Task: estimate the vdW-DF2 result for C14 HfMn2 in P63/mmc.
Answer: μ_spin(Hf) 0.12 μB and μ_spin(Mn) 1.25 μB

Q: What does BEEF-vdW give for hexagonal Mn5Si3 in P6_3/mcm?
A: The E_f is -0.38 eV atom⁻¹.
As measured, it has a formation enthalpy of -230.1 kJ/mol.

Task: estimate the r2SCAN0 result for chalcopyrite ZnGeAs2 in I-42d (at the r2SCAN geometry).
Answer: theoretical lowest direct bandgap 1.84 eV
In experiments on it, the band gap is 1.15 eV (chalcopyrite, 300 K).

Q: What does HSEsol give for rock-salt CaO?
A: The E_f is -3.10 eV atom⁻¹.
Experiment gives it a formation enthalpy of -151.9 kcal/mol (cubic).

Task: estimate the r2SCAN+rVV10 result for BaMgF4 in Cmc2_1.
Answer: cohesive energy E_coh 5.33 eV atom⁻¹

Task: estimate the PET-MAD (a learned potential that was trained on r2SCAN), at its own relaxed structure and not DFT's result for B2 TiOs in Pm-3m.
Answer: cell volume per atom 14.7 Å³ per atom
Measurements on it find a volume of 14.47 Å³/atom (diffraction).

Task: estimate the revPBE+D3 result for Nb4AlC3 MAX phase.
Answer: elastic modulus C33 378 GPa, elastic modulus C44 188 GPa and elastic modulus C66 162 GPa

Task: estimate the rVV10 result for Ni2SiO4 in Fd-3m.
Answer: bulk modulus 200 GPa
Experiment gives it a bulk modulus of 214 GPa (spinel (γ), 298 K, isothermal, K0' set to 4.0, X-ray diffraction).

Q: What does HSE06 give for Cd2SiO4 in Fddd?
A: The elastic modulus C33 is 285 GPa, the elastic modulus C44 is 25.3 GPa and the elastic modulus C66 is 40.3 GPa.

Task: estimate the AM05 result for pyrite FeS2 in Pa-3.
Answer: total magnetic moment per atom 0.00 μB/atom

Task: estimate the MS2 result for CrOCl in Pmmn (remark: in its own antiferromagnetic order).
Answer: total magnetic moment per atom 0.00 μB/atom

Task: estimate the PET-OMATPES (a learned potential that was trained on r2SCAN), at its own relaxed structure and not DFT's result for alpha-Zn2SiO4.
Answer: E_f -2.25 eV atom⁻¹
When it is measured, the formation enthalpy is -379.8 kcal/mol, or -2.353 eV/atom (willemite, 298 K).

Task: estimate the B3LYP result for EuGe2-type SrGe2.
Answer: unit-cell edge length a 4.174 Å and cell length c 5.291 Å
In the lab, SrGe2 (P-3m1) shows a = 4.104, c = 5.165 Å (diffraction).

Q: What does HSEsol give for Mn3O4 in I4_1/amd (remark: without LO-TO splitting)?
A: The highest Γ-point phonon frequency is 686 cm-1.
As measured, Mn3O4 (I41/amd) has a highest zone-centre phonon of 660 cm⁻¹ (tetragonal spinel, single crystal, 300 K, Raman scattering).

Task: estimate the B3LYP result for brucite Mg(OH)2 (remark: without LO-TO splitting).
Answer: highest Γ-point phonon frequency 3872 cm-1
In the lab, Mg(OH)2 (P-3m1) shows a highest zone-centre phonon of 3697 cm⁻¹ (brucite, powder, FTIR).

Q: What does RPBE give for perovskite KCoF3 in Pm-3m?
A: The theoretical band-gap energy is 0.88 eV.

Task: estimate the r²SCAN result for Ga4SnSe7 in Pc.
Answer: unit-cell edge length a 7.648 Å, b 6.748 Å, cell length c 13.162 Å and β 106.48 degrees
Experimentally, Ga4SnSe7 (Pc) has a = 7.577, b = 6.666, c = 13.023 Å (293 K, X-ray diffraction, on the paper's own axes).

Task: estimate the r²SCAN result for SeCl4 in C2/c.
Answer: E_f -0.45 eV atom⁻¹
In experiments on it, the formation enthalpy is -183.3 kJ/mol, or -0.38 eV/atom (298 K).

Q: What does HSEsol give for dimorphite (As4S3) in Pnma?
A: The theoretical band-gap energy is 2.78 eV.

Q: What does r2SCAN+D3 give for Ruddlesden-Popper Ba3Zr2S7 in P4_2/mnm?
A: The E_f is -2.22 eV atom⁻¹.

Task: estimate the PBE0 result for beta-FeSe in P4/nmm.
Answer: μ_spin(Fe) 3.35 μB

Task: estimate the optB86b-vdW result for B2 RuGa.
Answer: total magnetic moment per atom 0.00 μB/atom

Task: estimate the r2SCAN+D3 result for 1T-TiS2 in P-3m1.
Answer: unit-cell edge length a 3.404 Å and cell length c 5.698 Å
In the lab, TiS2 (P-3m1) shows a = 3.405, c = 5.691 Å (C6).

Task: estimate the LDA result for B2 MgAg in Pm-3m.
Answer: modulus of elasticity in shear (isotropic) 34.0 GPa, isotropic Young's modulus 89.6 GPa, isotropic Poisson ratio ν 0.319, elastic modulus C11 101 GPa, elastic modulus C12 73.3 GPa and elastic modulus C13 73.3 GPa
As measured, it has a C11 of 83.8 GPa (beta', single crystal, 300 K) and a C12 of 56.35 GPa (beta', single crystal, 300 K).

Task: estimate the r2SCAN+D3 result for tetragonal TlSe in I4/mcm.
Answer: longitudinal sound velocity 2.42 km s⁻¹, transverse sound velocity 1.33 km s⁻¹ and ΘD 144 K
In the lab, it shows a Debye temperature of 180 K (tetragonal).

Task: estimate the vdW-DF2 result for ErAu in Pm-3m.
Answer: unit-cell edge length a 3.660 Å
As measured, it has a = 3.535 Å (CsCl type, 298 K).

Task: estimate the r2SCAN0 result for FeSi-type CoSi.
Answer: E_f -0.30 eV atom⁻¹
Measurements on CoSi (P213) find a formation enthalpy of -24 kcal/mol (FeSi type).

Q: What does r2SCAN0 give for BaLa2In2Se7 in Pbam?
A: The E_f is -1.85 eV atom⁻¹.

Q: What does r2SCAN0 give for hashemite (BaCrO4) (at the r2SCAN geometry)?
A: The theoretical lowest direct bandgap is 5.41 eV.
Measurements on it find a band gap of 2.63 eV.

Q: What does MS2 give for rock-salt CrN?
A: The cell volume per atom is 8.8 Å³ per atom.
Experimentally, it has a volume of 8.92 Å³/atom (diffraction).

Q: What does rVV10 give for CsErZnTe3 in Cmcm?
A: The E_f is -1.07 eV atom⁻¹.

Task: estimate the SCAN result for Ce3Ga3Ge2O10S3 in P-62c.
Answer: E_f -2.32 eV atom⁻¹